Calculated properties

Compound  Space group  System  Theory  Remark  Result  experiment
LiHSe  Ama2  -  PET-OMAD-S (machine-learned potential)  doubtful: it relaxed to a cell whose proportions differ from the given one's by over 8%  min. optical phonon freq. at Γ (imag. as negative) 71.02 cm⁻¹  -
InB3N3As  R3m  -  DFT-r2SCAN  -  min. optical phonon freq. at Γ (imag. as negative) 45.73 cm⁻¹  -
InZn3ScO6  R3m  at 8 GPa  DFT-PBEsol  -  min. optical phonon freq. at Γ (imag. as negative) 50.07 cm⁻¹; one-third of the trace of the high-frequency dielectric tensor 4.622; directionally averaged long-wavelength refractive index 2.150  -
Cr3Si  Pm-3n  -3% biaxial strain in the (111) plane  DFT-r2SCAN  -  min. optical phonon freq. at Γ (imag. as negative) 225.1 cm⁻¹  -
Ag2SiS2Te  Imm2  -  DFT-r2SCAN  -  min. optical phonon freq. at Γ (imag. as negative) 32.54 cm⁻¹; mean phonon thermal conductivity κph at a temperature of 300 K 0.766 W/(m K); lattice thermal conductivity (κxx + κyy + κzz)/3 at 300 K with one isotope per element 0.774 W/(m K)  -
AlB2N3  Imm2  at 4 GPa  DFT-r2SCAN  -  min. optical phonon freq. at Γ (imag. as negative) 367.6 cm⁻¹; mean phonon thermal conductivity κph at a temperature of 300 K 161.6 W/(m K); lattice thermal conductivity (κxx + κyy + κzz)/3 at 300 K with one isotope per element 172.4 W/(m K)  -
TiBaLi2O4  I-42m  ε_[001] = -0.75%, uniaxial  DFT-r2SCAN  -  min. optical phonon freq. at Γ (imag. as negative) 140.5 cm⁻¹; one-third of the trace of the high-frequency dielectric tensor 3.496; directionally averaged long-wavelength refractive index 1.870; linear birefringence (e-ray index minus o-ray index) 0.035  -
BaCaGeBi  Pmmm  -  DFT-PBEsol  -  min. optical phonon freq. at Γ (imag. as negative) 28.90 cm⁻¹  -
GaCuPd4P  P4/mmm  -  PET-OMat-S (machine-learned potential)  -  min. optical phonon freq. at Γ (imag. as negative) 77.33 cm⁻¹  -
Ni4TaHfSi4  Cmmm  -  DFT-PBEsol  -  min. optical phonon freq. at Γ (imag. as negative) 94.70 cm⁻¹  -
Sn2CdZnP3As  P1  under biaxial strain of -1% in the (001) plane  DFT-PBEsol  -  min. optical phonon freq. at Γ (imag. as negative) 59.77 cm⁻¹  -
TiNbWAl  P4mm  -  HISS+SOC  -  min. optical phonon freq. at Γ (imag. as negative) 152.8 cm⁻¹  -
CsRb3K2As2  P3m1  at 2 GPa  DFT-PBEsol  -  min. optical phonon freq. at Γ (imag. as negative) 41.20 cm⁻¹  -
AlInSc4  P-6m2  -  DFT (LDA)  -  min. optical phonon freq. at Γ (imag. as negative) 77.85 cm⁻¹  -
Sc2S2Se  R-3m  -  r²SCAN+D3(BJ)  -  min. optical phonon freq. at Γ (imag. as negative) 86.07 cm⁻¹  -
2H-SiC  P63mc  under +1.5% shear between [1-100] and [11-20]  DFT-r2SCAN  -  min. optical phonon freq. at Γ (imag. as negative) 269.6 cm⁻¹; one-third of the trace of the high-frequency dielectric tensor 6.589; directionally averaged long-wavelength refractive index 2.567  unstrained SiC (2H, P63mc): refractive index 2.6686 (at 500 nm); unstrained SiC (P63mc): electronic permittivity 6.84 (along c, long-wavelength limit of Cauchy fit to measured indices)
CdZn2HgSSe3  Cm  under biaxial strain of +1.5% in the (001) plane  PET-OMat-S (machine-learned potential)  -  min. optical phonon freq. at Γ (imag. as negative) 29.57 cm⁻¹  -
rutile RuO2  -  +3% (110) biaxial strain, out-of-plane dimension fixed  DFT-PBEsol  -  min. optical phonon freq. at Γ (imag. as negative) 175.2 cm⁻¹  -
Al4NAs2P  R3m  -  DFT (LDA)  -  min. optical phonon freq. at Γ (imag. as negative) 61.81 cm⁻¹  -
Mg2SiO4  P-3m1  -  DFT-r2SCAN  -  min. optical phonon freq. at Γ (imag. as negative) 154.3 cm⁻¹; one-third of the trace of the high-frequency dielectric tensor 2.710; directionally averaged long-wavelength refractive index 1.646; linear birefringence (e-ray index minus o-ray index) 0.025  Mg2SiO4 (forsterite, Pnma): size of the birefringence 0.035 (at 589 nm, gamma minus alpha); Mg2SiO4 (olivine): refractive index 1.651 (at 589 nm, mean index)
Al3W8C  P422  -  PET-OMat-S (machine-learned potential)  -  min. optical phonon freq. at Γ (imag. as negative) 61.17 cm⁻¹  -
Sr2GeO4  I4/mmm  under biaxial strain of +1.5% in the (001) plane  DFT-PBEsol  -  min. optical phonon freq. at Γ (imag. as negative) 120.7 cm⁻¹; mean phonon thermal conductivity κph at a temperature of 300 K 6.497 W/(m K); lattice thermal conductivity κ⊥ (normal to c) at 300 K 6.444 W/(m K); lattice thermal conductivity κL along c at 300 K 6.604 W/(m K); lattice thermal conductivity (κxx + κyy + κzz)/3 at 300 K with one isotope per element 6.522 W/(m K)  -
Y2N  R-3m  -  PET-MAD-S 1.6 (machine-learned potential)  -  min. optical phonon freq. at Γ (imag. as negative) 29.67 cm⁻¹  -
Sn2CaS3  I4/mmm  -  vdW-DF3-opt2  -  min. optical phonon freq. at Γ (imag. as negative) 33.98 cm⁻¹  -
CdPb4S3Se2  I4mm  under biaxial strain of +0.75% in the (110) plane  DFT-HSE06  -  min. optical phonon freq. at Γ (imag. as negative) -52.41 cm⁻¹  -
Ga4InSb5  R3m  -  PET-OMAD-S (machine-learned potential)  -  min. optical phonon freq. at Γ (imag. as negative) 27.61 cm⁻¹  -
Rh2BaGeAs  I4mm  under biaxial strain of -1.5% in the (001) plane  MACE-MPA-0 (machine-learned potential)  -  min. optical phonon freq. at Γ (imag. as negative) 68.47 cm⁻¹  -
ZnIrBa2O6  Fm-3m  at 3 GPa  MACE-MPA-0 (machine-learned potential)  not the ground state  min. optical phonon freq. at Γ (imag. as negative) 89.48 cm⁻¹  -
Cs2Cd2SSe2  C2/m  +1% biaxial strain in the (100) plane  DFT-HSE06  -  min. optical phonon freq. at Γ (imag. as negative) 28.90 cm⁻¹  -
AlIn5As2Sb4  P3m1  under biaxial strain of -2% in the (0001) plane  DFT-r2SCAN  -  min. optical phonon freq. at Γ (imag. as negative) 24.13 cm⁻¹  -
MgGeN2  R-3m  -  vdW-DF2  -  min. optical phonon freq. at Γ (imag. as negative) 122.6 cm⁻¹  -
In3Ga3N4As2  P3m1  -  DFT-r2SCAN  -  min. optical phonon freq. at Γ (imag. as negative) 26.87 cm⁻¹  -